Benchmark for MgCl2·6H2O (C2/m)

### Formation energy
| source | value | notes |
|---|---|---|
| experiment | -2499.6 kJ/mol for MgCl2(H2O)6, or -1.2336 eV/atom | formation enthalpy, monoclinic, 298 K |
| r2SCAN+D3 | -1.269 eV/atom | calculated |
| r2SCAN+rVV10 | -1.277 eV/atom | calculated |

### Volume
| source | value | notes |
|---|---|---|
| experiment | 10.11 Å³/atom | diffraction |
| r2SCAN+rVV10 | 9.61 Å³/atom | calculated |
| r2SCAN+D3 | 9.65 Å³/atom | calculated |

### Density
| source | value | notes |
|---|---|---|
| experiment | 1.6 g/cm³ | bischofite, monoclinic |
| experiment | 1.56 g/cm³ | monoclinic, 298 K |
| r2SCAN+rVV10 | 1.67 g/cm³ | calculated |
| r2SCAN+D3 | 1.66 g/cm³ | calculated |